Calculated properties

| Formula | Space group | System | Functional | Result | observed |
|---|---|---|---|---|---|
| Ge2SiN4 | Pm | - | PW91 | calculated min. direct gap 3.240 eV | - |
| tetragonal rutile SnO2 | - | at 4 GPa | GGA-PBE | calculated min. direct gap 1.249 eV | SnO2 (P42/mnm): band gap 3.5 eV (n-type electrode) |
| In2PAs | R3m | - | GGA-PBE | single-crystal elastic constant C44 24.42 GPa; Poisson's ratio (Voigt–Reuss–Hill average) 0.284; empirically estimated Vickers hardness 4.069 GPa; longitudinal wave velocity of the polycrystalline aggregate 4.239 km s⁻¹; isotropic aggregate VS 2.327 km s⁻¹; Debye characteristic temperature from elastic data 254.4 K | - |
| InGaAlP3 | Cm | -0.75% biaxial strain in the (100) plane | GFN1-xTB (tight binding) | energy difference ΔE with respect to the unstrained lattice 1.126 meV per atom; average in-plane stress (tensile positive) -1.028 GPa | - |
| CrV3O6 | R3 | - | GGA-PBE | mass per unit volume 4.989 g/cm3; average distance from each atom to its closest neighbor 1.984 Å; unit-cell edge length a 4.996 Å; average first-shell bond length around the V site 2.018 Å | - |
| V2MoO8 | - | sheet | GGA-PBE | hole effective mass (harmonic mean over directions) 6.017 m_e | - |
| SiS2 | P3121 | - | PET-OMat-S+D3(BJ) (machine-learned potential) | softest optical mode frequency at q = 0 (negative if unstable) 74.70 cm⁻¹ | - |
| L10 CoPt | P4/mmm | - | MACE-MPA-0 (machine-learned potential) | cell volume per atom 13.5 A^3/atom | volume 13.34 Å³/atom (diffraction) |